ordered In1.5Al0.5O3 (R3, #146), (0001) in-plane biaxial strain of -3.6%, no out-of-plane cell relaxation / MACE-MPA-0 (machine-learned potential) / elastic strain energy 46.44 meV/atom / mean in-plane stress σ∥ (positive = tensile) -18.99 GPa
Ni2CaSiO6 (Cc, #9) / PBE+U / cell volume per atom 11.4 A^3/atom
ordered In0.25Ga0.25Al0.5N (I-4, #82), under uniaxial strain of +2.4% in the [100] direction, other dimensions fixed / LDA (remark: without LO-TO splitting) / ω_max(Γ) 696 cm^-1
Cd3SSe2 (R3, #146), +2% (0001) biaxial strain / r2SCAN / hole eff. mass (directional harmonic avg.) 0.286 m_e / elastic strain energy 5.230 meV/atom / mean in-plane stress σ∥ (positive = tensile) 1.647 GPa
AlFeLa2O6 (R-3, #148), +0.8% (0001) biaxial strain / PET-OMat-S (machine-learned potential) / elastic strain energy -0.449 meV/atom / mean in-plane stress σ∥ (positive = tensile) -0.112 GPa
Rh2O3(II)-type In2O3, +4.5% [010]/[100] shear strain / PBE / electron effective mass m* 0.13 m_e; vs observed: unstrained In2O3 (Ia-3): electron mass = 0.3 m_e (crystalline)
ScCuPCl (R3m, #160), in the CuScAsCl lattice / r²SCAN+D3(BJ)-ATM (remark: doubtful) / DOS within ~0.2 eV of EF 0.573 states/eV per atom
WNbO5 (Amm2, #38) / PBEsol / DOS within ~0.2 eV of EF 0.540 states/eV per atom
ZrSn2S5Se (P3m1, #156) / GLLB-SC / calculated minimum vertical band gap 1.938 eV
AgLi7O4 (P-43m, #215) / PBE (remark: without LO-TO splitting) / ω_max(Γ) 612 cm^-1
cubic Ag2O (Pn-3m, #224), +2.4% [001]/[110] shear strain / r²SCAN0+D4 (remark: doubtful: the step to a band edge, which was taken from another method's bands, may not hold here) / calculated E_gap 2.11 eV; vs observed: unstrained Ag2O (Pn-3m): band gap = 1.46 eV
NbMo2N3 (P-6m2), -0.5% biaxial strain in the (10-10) plane / PET-OMat-S (machine-learned potential) / elastic strain energy 0.955 meV/atom / mean in-plane stress σ∥ (positive = tensile) -3.106 GPa
RbZrFeAs2 (I-4m2), spins alternating (001) planes / PBEsol / net magnetic moment μ 0.00 μB/atom
wurtzite BN / PBE / cell volume per atom 6.0 A^3/atom; vs observed: BN (F-43m): volume = 5.91 Å³/atom (diffraction)
CuCo (P-6m2, #187), +1% uniaxial deformation along [11-20] / PBEsol (remark: doubtful) / uniaxial tensile stress (negative in compression) 2.205 GPa
Mg2ScNbO6 (P4/mmm) / PW91 / cell volume per atom 12.9 A^3/atom
HfSi (Fm-3m, #225) / PBEsol / density of states at the Fermi energy 0.257 states/eV per atom / relative energy vs. the Pnma polymorph 299.5 meV/atom
In3Sb (Pm-3m, #221) / PET-OMat-S (machine-learned potential) / formation energy 0.01 eV per atom
Al8Cu4AgIr3 (Cm, #8), -1% (100) biaxial strain / PBE / calculated E_gap 0.00 eV
SnMoS4 (P3m1), at 2 GPa / rev-vdW-DF2 / calculated E_gap 0.00 eV
ordered Hf0.25Zr0.75O2 (I-42m, #121), +1.5% uniaxial deformation along [001] / SevenNet-0+D3(BJ) (machine-learned potential) / elastic strain energy 1.705 meV/atom / uniaxial tensile stress (negative in compression) 3.175 GPa
KLaCrO4 (Cmmm), spins ferromagnetic / PBE / formation energy -2.39 eV per atom
CoAuAl3 (P3m1) / LDA / lattice parameter a 4.092 Å / lattice parameter c 5.076 Å / calculated density 7.600 g/cm³ / average nearest-neighbour interatomic distance 2.446 Å / minimum first-shell distance around Au 2.515 Å / distance from gold to the furthest atom in its first coordination sphere 2.846 Å
GeYSbSe4, sheet, on the lattice of GeBiSbSe4 / rev-vdW-DF2 / ionization potential 6.14 eV